1. tetragonal MgHg2Zn2Te5 (space group I-4m2), (100) slab, d_slab = 4.5 Å: PBEsol+D3 ionization potential 5.23 eV
2. hexagonal CrCoGe (space group P63/mmc): r²SCAN a-axis lattice constant 4.051 Å, cell parameter along the c axis 5.301 Å [lab value: a = 4.092, c = 5.145 Å (300 K, diffraction)]
3. orthorhombic MgZr3N (space group Cmcm), Ta_Zr center (15-fold site), 1-in-18 replacement: r²SCAN substitution energy E_sub 0.89 eV
4. YbAuIn2 (space group Cmcm), (001) surface, 3.8 Å film: HSE06 (remark: doubtful) DOS within ~0.2 eV of E_F 0.750 states/eV per atom